DFT results

When the neutral Te vacancy (V_Te) (site 3 of 6) in monoclinic Mg3Cd2HgTe6 (Cm) (36-atom cell) is calculated with HSE06 hybrid DFT, the calculated width of the largest electronic gap close to EF is 1.716 eV and the calculated energy separation between the highest filled and lowest empty states is 1.716 eV.
We ran r2SCAN meta-GGA on In at the Zn position (In_Zn) in hexagonal zinc metatitanate (1 in 8) and found that its calculated width of the largest electronic gap close to EF is 3.293 eV and its calculated energy separation between the highest filled and lowest empty states is 0.126 eV. Experiment gives undoped ZnTiO3 (R-3) a band gap of 3.1 eV.
We ran HSE06+D3(BJ) on N substituting for O (site 2 of 2) in CaSn2O3 (Pnma) (4.17% N) and found that its calculated width of the largest electronic gap close to EF is 0.943 eV, its calculated energy separation between the highest filled and lowest empty states is 0.818 eV, its total magnetization of the cell is 1 μ_B and its max. atomic spin moment ms is 0.523 μ_B.
We ran PBEsol+D3 on the neutral K vacancy (V_K) (9-fold site) in hexagonal K6CdTe4 (P63mc) (44-atom cell) and found that its calculated width of the largest electronic gap close to EF is 1.377 eV and its calculated energy separation between the highest filled and lowest empty states is 0.000 eV. Experimentally, undoped K6CdTe4 (P63mc) has a band gap of 2.51 eV (powder, optical).
When a neutral In-on-As antisite defect (In_As) (site 2 of 3) in monoclinic InGa7P5As3 (Cm) (32-atom cell) is calculated with HSE06 hybrid DFT, the calculated width of the largest electronic gap close to EF is 0.223 eV and the calculated energy separation between the highest filled and lowest empty states is 0.000 eV.
When the neutral Si vacancy (V_Si) (site 5 of 6) in rhombohedral GeSi5 (R3) (48-atom cell) is calculated with r²SCAN0 (remark: doubtful), the calculated width of the largest electronic gap close to EF is 1.111 eV and the calculated energy separation between the highest filled and lowest empty states is 1.111 eV.
We ran r2SCAN meta-GGA on Cl substituting for O (6-fold site) in Na4NpO5 (I4/m) (1 in 15) (remark: doubtful: the cell isn't fully relaxed) and found that its calculated width of the largest electronic gap close to EF is 1.291 eV and its calculated energy separation between the highest filled and lowest empty states is 0.000 eV.
When gallium(III) arsenide (GaAs) is calculated with GW (G0W0@r²SCAN), the calculated width of the largest electronic gap close to EF is 1.566 eV and the calculated energy separation between the highest filled and lowest empty states is 1.566 eV. Experiment gives it a band gap of 1.42 eV (298 K, direct).
When trigonal Bi2Sb4Se3Te6 (P3m1) is calculated with N12, the calculated width of the largest electronic gap close to EF is 0.215 eV and the calculated energy separation between the highest filled and lowest empty states is 0.215 eV.
We ran HISS on triclinic Pb5ZnS5Te (P1) and found that its calculated width of the largest electronic gap close to EF is 1.598 eV and its calculated energy separation between the highest filled and lowest empty states is 1.598 eV.
When Te at the O position (Te_O) (2-fold site) in cubic indium digermanate (In2Ge2O7) (Fd-3m) (1 in 28) is calculated with HSE06 hybrid DFT, the calculated width of the largest electronic gap close to EF is 1.108 eV and the calculated energy separation between the highest filled and lowest empty states is 1.108 eV. In experiments on undoped In2Ge2O7 (C2/m), the band gap is 4.43 eV.
We ran r²SCAN+D4 on monoclinic HgZn3Se4 (Cm) and found that its calculated width of the largest electronic gap close to EF is 0.905 eV and its calculated energy separation between the highest filled and lowest empty states is 0.905 eV.